Computed values

When orthorhombic WMoO6 (Pmn2_1) is calculated with DFT (LDA), the computed E_gap is 1.09 eV.
When an atomically thin sheet of monoclinic Ga6TeSe5 (Cm) (1L) is calculated with r²SCAN+D3(BJ), the computed E_gap is 2.28 eV.
When a rhombohedral WMoC(11-20) slab (R3m) (thickness t = 7.5 Å) is calculated with PW91, the computed E_gap is 0.00 eV.
We ran DFT-PBE on a hexagonal cadmium telluride(10-10) slab (thickness t = 12.1 Å) and found that its computed E_gap is 1.19 eV. Experimentally, CdTe (P63mc) has a band gap of 1.47 eV (film, UV-Vis absorption).
When simple cubic germanium is calculated with RPBE, the computed E_gap is 0.00 eV.
When the (001) surface plane of cubic sodium thioarsenate (Na3AsS4) (I-43m) (thickness t = 17.5 Å) is calculated with HSE06@PBE, the computed E_gap is 2.69 eV.
When the (010) surface of In2Ga2AlAs5 (Cm) (8.2 Å film) is calculated with SCAN, the computed E_gap is 1.24 eV.
When a cubic titanium carbide(001) slab (thickness t = 4.3 Å) is calculated with DFT (LDA), the computed E_gap is 0.00 eV.
When rutile titanium dioxide is calculated with hybrid DFT (HSE06), the computed E_gap is 3.38 eV. In experiments on it, the band gap is 3.03 eV (rutile).
We ran HSE06@PBE on the (11-20) surface of B3P2Sb (P3m1) (8.5 Å film) and found that its computed E_gap is 0.81 eV.
We ran HSE06@PBE on the (11-20) surface of LaAgF4 (R-3m) (8.3 Å film) and found that its computed E_gap is 4.59 eV.
When a sheet of BN (P-6m2) (2 layers) is calculated with DFT-PBE, the computed E_gap is 4.46 eV. When BN (P-6m2) is measured, the optical gap is 6.15 eV (nanostructure, 1 layer, 4 K, deep-UV reflectance contrast).
When orthorhombic GaAlNP (Pmc2_1) is calculated with HSE06@PBE, the computed E_gap is 1.58 eV.
We ran DFT (r2SCAN) on VMoN2 (P-6m2) and found that its computed E_gap is 0.00 eV.
When hexagonal barium chloride is calculated with DFT-PBEsol, the computed E_gap is 4.41 eV.
When a rhombohedral GaAl4As3Sb2(11-20) slab (R3m) (thickness t = 6.2 Å) is calculated with hybrid DFT (HSE06), the computed E_gap is 0.78 eV.
When an atomically thin sheet of orthorhombic germanium monosulfide (Pnma) (2-layer) is calculated with DFT (r2SCAN), the computed E_gap is 1.71 eV. As measured, GeS (Pnma) has a band gap of 1.6 eV (nanostructure, 60 layers, absorption edge).
We ran DFT-PBE on a tetragonal RuCoAl(100) slab (I4mm) (thickness t = 7.1 Å) and found that its computed E_gap is 0.00 eV.
We ran SCAN on a sheet of MoTe2 and found that its computed E_gap is 1.17 eV.
We ran HSE06@PBE on an orthorhombic Ga2AlAs3(100) slab (Imm2) (thickness t = 8.1 Å) and found that its computed E_gap is 1.68 eV.
When spinel MgRh2O4 is calculated with RPBE, the computed E_gap is 1.17 eV.
When monoclinic Al2PAs (Cm) is calculated with PBE0@PBE, the computed E_gap is 2.82 eV.
We ran hybrid DFT (HSE06) on trigonal Cd2STe (P3m1) and found that its computed E_gap is 0.90 eV.
We ran DFT (LDA) on trigonal TaPbSeS (P31m) and found that its computed E_gap is 0.00 eV.
We ran DFT (LDA) on Pb3S2Se (I4/mmm) and found that its computed E_gap is 0.31 eV.
When monoclinic In6Se5S (Cm) is calculated with DFT (r2SCAN), the computed E_gap is 0.89 eV.
We ran DFT-PBEsol on 3C-aluminum nitride and found that its computed E_gap is 3.18 eV. Measurements on it find a band gap of 5.34 eV (zincblende).
When a hexagonal cadmium selenide(11-20) slab (thickness t = 6.5 Å) is calculated with HSE06@PBE, the computed E_gap is 2.59 eV. In the lab, CdSe (P63mc) shows a band gap of 1.75 eV (n-type).
We ran DFT-PBE on monoclinic Hf2ZrSnO8 (Cm) and found that its computed E_gap is 3.64 eV.
We ran DFT-PBE on V2CN (P4/mmm) and found that its computed E_gap is 0.00 eV.
We ran rSCAN on tetragonal strontium disilicide (SrSi2) (I4_1/amd) and found that its computed E_gap is 0.00 eV. Experiment gives SrSi2 (P4132) a band gap of 0.04 eV (infrared optical conductivity).
When an atomically thin sheet of 3R-molybdenum diselenide (4-layer) is calculated with HSE06@PBE, the computed E_gap is 1.43 eV. Experiment gives MoSe2 (3-layer polytype, R3m) an optical gap of 1.4 eV (nanostructure, 2 layers, 4 K, photoluminescence).